Task: estimate the PET-OMAD-S (machine-learned potential) result for rhombohedral La<sub>3</sub>In<sub>3</sub>ZrTe<sub>8</sub> [R-3m, rhombohedral].
Answer: B<sub>0</sub> 24 GPa

Task: estimate the PET-OMat-S (machine-learned potential) result for tetragonal PbMgSe<sub>2</sub> [P4/mmm, tetragonal] (P-1 atomic arrangement with 67% mixed pairs).
Answer: B<sub>0</sub> 54 GPa

Task: estimate the vdW-DF-cx result for Ta2Mn [I4/mmm].
Answer: B<sub>0</sub> 250 GPa

Q: What does PBEsol give for tetragonal TaPtNi<sub>2</sub> [P4/mmm, tetragonal]?
A: The B<sub>0</sub> is 259 GPa.

Q: What does PBEsol give for hexagonal Mg<sub>7</sub>Tl [P-6m2, hexagonal]?
A: The B<sub>0</sub> is 38 GPa.

Q: What does PBEsol give for cubic thorium monosulfide (ThS) [Fm-3m, cubic]?
A: The B<sub>0</sub> is 132 GPa.
When it is measured, the bulk modulus is 145 GPa (high-pressure X-ray diffraction).

Task: estimate the vdW-DF2 result for orthorhombic SnBrI [Pnma, orthorhombic].
Answer: B<sub>0</sub> 10 GPa

Task: estimate the LDA result for tetragonal Mn<sub>2</sub>IrNi<sub>3</sub>Ga<sub>2</sub> [P-4m2, tetragonal].
Answer: B<sub>0</sub> 215 GPa

Q: What does MACE-MPA-0 (machine-learned potential) give for CrNi6Bi [P4/mmm]?
A: The B<sub>0</sub> is 166 GPa.

Q: What does MACE-MPA-0 (machine-learned potential) give for hexagonal MgWN<sub>2</sub> [P6<sub>3</sub>/mmc, hexagonal]?
A: The B<sub>0</sub> is 159 GPa.

Q: What does PBEsol give for tetragonal Ta<sub>2</sub>MnPd<sub>9</sub> [I4/mmm, tetragonal] (I4/mmm atomic arrangement with 67% mixed pairs) (remark: not the ground state)?
A: The B<sub>0</sub> is 218 GPa.

Q: What does SevenNet-l3i5 (machine-learned potential) give for tetragonal Sr<sub>3</sub>Sc<sub>2</sub>Cr<sub>2</sub>As<sub>2</sub>O<sub>5</sub> [I4/mmm, tetragonal]?
A: The B<sub>0</sub> is 92 GPa.

Task: estimate the PBEsol+D3 result for Na2BrI [Imma].
Answer: B<sub>0</sub> 22 GPa

Q: What does PBEsol give for tetragonal Pd<sub>5</sub>Cu<sub>3</sub> [I4mm, tetragonal] (constrained to the Ag<sub>5</sub>Cu<sub>3</sub> lattice)?
A: The B<sub>0</sub> is 112 GPa.

Task: estimate the PET-OMat-S (machine-learned potential) result for monoclinic Ti<sub>3</sub>Rh<sub>6</sub>Fe<sub>2</sub>Ni [C2/m, monoclinic].
Answer: B<sub>0</sub> 147 GPa

Q: What does PBEsol give for tetragonal Hf<sub>2</sub>MnPt<sub>9</sub> [P4/mmm, tetragonal]?
A: The B<sub>0</sub> is 252 GPa.

Task: estimate the PET-OMAD-S+D3(BJ) (machine-learned potential) result for triclinic HgGaBr<sub>4</sub> [P-1, triclinic].
Answer: B<sub>0</sub> 15 GPa

Task: estimate the SevenNet-0 (machine-learned potential) result for orthorhombic RhNiTi<sub>2</sub>Al<sub>4</sub> [Imm2, orthorhombic] (remark: doubtful: it relaxed to a cell whose proportions differ from the given one's by over 8%).
Answer: B<sub>0</sub> 142 GPa

Q: What does r²SCAN give for monoclinic Ni<sub>4</sub>Cu<sub>3</sub>In<sub>3</sub> [P2/m, monoclinic]?
A: The B<sub>0</sub> is 124 GPa.

Q: What does MEAM (force field) give for Fe5Al3 [Cmmm]?
A: The B<sub>0</sub> is 133 GPa.

Q: What does MACE-MPA-0+D3(BJ) (machine-learned potential) give for HfPtSe4 [P1]?
A: The B<sub>0</sub> is 38 GPa.

Q: What does PET-OMat-S (machine-learned potential) give for trigonal La<sub>9</sub>Ru<sub>2</sub>Sn<sub>3</sub> [P-3m1, trigonal]?
A: The B<sub>0</sub> is 38 GPa.

Q: What does MACE-MPA-0 (machine-learned potential) give for rhombohedral NaLuTe<sub>2</sub> [R-3m, rhombohedral]?
A: The B<sub>0</sub> is 29 GPa.

Task: estimate the PBEsol result for triclinic ZnSnGePAs [P1, triclinic].
Answer: B<sub>0</sub> 65 GPa

Q: What does PBEsol give for CdGeS2 [P4/mmm] (on the lattice of MgGeS2)?
A: The B<sub>0</sub> is 102 GPa.

Task: estimate the r²SCAN result for hexagonal Sn<sub>2</sub>Se [P6<sub>3</sub>/mmc, hexagonal].
Answer: B<sub>0</sub> 49 GPa

Task: estimate the PBEsol result for orthorhombic Ag<sub>3</sub>Cu<sub>3</sub>Sn<sub>2</sub> [Pmmm, orthorhombic].
Answer: B<sub>0</sub> 111 GPa

Q: What does MACE-MPA-0 (machine-learned potential) give for orthorhombic Y<sub>2</sub>ReRu<sub>2</sub> [Immm, orthorhombic]?
A: The B<sub>0</sub> is 134 GPa.

Task: estimate the PBEsol result for hexagonal CrCo<sub>7</sub> [P-6m2, hexagonal] (remark: doubtful).
Answer: B<sub>0</sub> 236 GPa

Task: estimate the r²SCAN result for monoclinic CuAgSbO<sub>3</sub> [Pc, monoclinic].
Answer: B<sub>0</sub> 82 GPa

Task: estimate the MACE-MPA-0 (machine-learned potential) result for cubic WRe<sub>4</sub>Al [F-43m, cubic].
Answer: B<sub>0</sub> 334 GPa

Q: What does EAM (force field) give for Co4PtPd2Ni3 [P4mm]?
A: The B<sub>0</sub> is 184 GPa.